1. Ga1 Ge1 Y1 (No. 156): DFT-HSE06 mean density of states in a window of roughly ±0.4 eV centred on EF 0.154 states/eV per atom
2. Ti3MoRh2 (P-3m1), Ru substituting for Rh (next to 8 Ti), 1 in 12: DFT-PBEsol mean density of states in a window of roughly ±0.4 eV centred on EF 0.483 states/eV per atom
3. ordered InP₀.₆As₀.₄ (No. 12): DFT-PBEsol mean density of states in a window of roughly ±0.4 eV centred on EF 0.483 states/eV per atom
4. Al3 C4 Si2 Ti3 (No. 164): DFT-HSE06 mean density of states in a window of roughly ±0.4 eV centred on EF 0.183 states/eV per atom
5. Ca2 Ga2 Sr1 (No. 127), K_{Sr}, site fraction 1/6: WC (remark: doubtful) mean density of states in a window of roughly ±0.4 eV centred on EF 0.737 states/eV per atom
6. Ba4 Cu1 Pd1 Zn2 (No. 187), In_{Pd}, site fraction 1/4: DFT-r2SCAN mean density of states in a window of roughly ±0.4 eV centred on EF 0.824 states/eV per atom
7. BaRuIrGe2 (I-4m2): r²SCAN+SOC mean density of states in a window of roughly ±0.4 eV centred on EF 0.396 states/eV per atom
8. Co5Ni3Si4 (Pm), neutral Si vacancy (site 4 of 4), 24-atom cell: DFT-HSE06 mean density of states in a window of roughly ±0.4 eV centred on EF 0.259 states/eV per atom, degree of spin polarisation around EF -7.55 %, cell spin magnetic moment 14.35 Bohr magnetons, max. atomic spin moment ms 1.839 Bohr magnetons
9. Fe1 Si2 (No. 123), Pt_{Si}, site fraction 1/16: MS-PBEl mean density of states in a window of roughly ±0.4 eV centred on EF 0.277 states/eV per atom
10. C9 Ge5 Si2 (No. 6): BEEF-vdW mean density of states in a window of roughly ±0.4 eV centred on EF 0.170 states/eV per atom
11. Ca2 Ge3 Pd4 Sn1 (No. 115): r²SCAN+SOC mean density of states in a window of roughly ±0.4 eV centred on EF 0.459 states/eV per atom
12. O1 Sn1, N_{O} in a sheet, doped with 25% nitrogen: r²SCAN+rVV10 mean density of states in a window of roughly ±0.4 eV centred on EF 0.421 states/eV per atom
13. Al1 As1 Ga1 N1 (No. 17), neutral V_{Al}, supercell size: 32 atoms: DFT-r2SCAN mean density of states in a window of roughly ±0.4 eV centred on EF 0.177 states/eV per atom
14. Nb1 Se8 Ti1 W2 (No. 187): optPBE-vdW mean density of states in a window of roughly ±0.4 eV centred on EF 0.379 states/eV per atom
15. C4 Hf1 Mo1 Zr2 (No. 160): optB86b-vdW mean density of states in a window of roughly ±0.4 eV centred on EF 0.266 states/eV per atom
16. Al8 Y1 Zr3 (No. 160): DFT-HSE06 mean density of states in a window of roughly ±0.4 eV centred on EF 0.303 states/eV per atom
17. Co1 Ge1 Mn1 (No. 63): DFT-r2SCAN mean density of states in a window of roughly ±0.4 eV centred on EF 0.458 states/eV per atom, degree of spin polarisation around EF -10.23 %, max. atomic spin moment ms 3.608 Bohr magnetons; vs measured: Co1 Ge1 Mn1 (hexagonal Ni2In-type, P63/mmc): ordered moment 2.4 μB (for Mn, NMR)
18. Fe1 Nb4 Ta3 (No. 123): DFT-PBEsol mean density of states in a window of roughly ±0.4 eV centred on EF 1.079 states/eV per atom, degree of spin polarisation around EF 2.94 %, max. atomic spin moment ms 1.050 Bohr magnetons
19. Al1 Ga4 La2 Pt3 (No. 115), Hf_{La}, site fraction 1/8: DFT-HSE06 mean density of states in a window of roughly ±0.4 eV centred on EF 0.434 states/eV per atom
20. RuB (P-6m2), Mo substituting for Ru, 1 in 18: DFT-HSE06 mean density of states in a window of roughly ±0.4 eV centred on EF 0.203 states/eV per atom
21. lautite (CuAsS) (No. 62), Sn_{As}, site fraction 1/16: DFT-PBEsol mean density of states in a window of roughly ±0.4 eV centred on EF 0.154 states/eV per atom
22. Co1 Fe4 Ir1 Si2 (No. 115), Sn_{Si}, site fraction 1/8: HSE12s mean density of states in a window of roughly ±0.4 eV centred on EF 0.196 states/eV per atom, degree of spin polarisation around EF 18.10 %, cell spin magnetic moment 54.01 Bohr magnetons, max. atomic spin moment ms 3.399 Bohr magnetons
23. Ag1 Cu1 Fe1 O4 (No. 74), neutral V_{Cu}, supercell size: 28 atoms: DFT-PBEsol mean density of states in a window of roughly ±0.4 eV centred on EF 0.541 states/eV per atom, degree of spin polarisation around EF -23.33 %, cell spin magnetic moment 10.46 Bohr magnetons, max. atomic spin moment ms 1.957 Bohr magnetons
24. Ca2 Ge3 Ni1 Pt4 (No. 115), neutral Cᵢ, supercell size: 30 atoms: r²SCAN+SOC mean density of states in a window of roughly ±0.4 eV centred on EF 0.521 states/eV per atom
25. Co2 Ge2 Pd1 Pt1 (No. 99): WC mean density of states in a window of roughly ±0.4 eV centred on EF 0.990 states/eV per atom, degree of spin polarisation around EF -44.55 %, max. atomic spin moment ms 0.555 Bohr magnetons
26. Ba3 In1 O9 Ti2 (No. 164), neutral V_{O} (next to 1 In and 1 Ti), supercell size: 30 atoms: DFT-r2SCAN mean density of states in a window of roughly ±0.4 eV centred on EF 0.000 states/eV per atom, cell spin magnetic moment 0.000 Bohr magnetons, max. atomic spin moment ms 0.000 Bohr magnetons
27. Al11 As4 Mg1 N8 (No. 156), well-separated dopants: DFT-HSE06 mean density of states in a window of roughly ±0.4 eV centred on EF 0.059 states/eV per atom
28. Ni2 Pd13 (No. 2): DFT-r2SCAN mean density of states in a window of roughly ±0.4 eV centred on EF 1.116 states/eV per atom, degree of spin polarisation around EF -40.42 %, max. atomic spin moment ms 1.248 Bohr magnetons
29. 4Hc-TaSe₂, Cd_{Ta} (site 1 of 2), site fraction 1/12: r²SCAN+D3(BJ) mean density of states in a window of roughly ±0.4 eV centred on EF 0.580 states/eV per atom
30. CsCl-type CoSi: DFT (LDA) mean density of states in a window of roughly ±0.4 eV centred on EF 0.813 states/eV per atom, degree of spin polarisation around EF -13.08 %, max. atomic spin moment ms 0.246 Bohr magnetons
31. La1 Ni2 Pt1 (No. 12), neutral V_{La} (16-fold site), supercell size: 36 atoms: r²SCAN+rVV10 mean density of states in a window of roughly ±0.4 eV centred on EF 0.689 states/eV per atom, degree of spin polarisation around EF -34.18 %, cell spin magnetic moment 5.796 Bohr magnetons, max. atomic spin moment ms 0.505 Bohr magnetons
32. Cu3 In1 O6 (No. 12), Ni_{Cu} (4-fold site), site fraction 1/9: BLYP mean density of states in a window of roughly ±0.4 eV centred on EF 0.662 states/eV per atom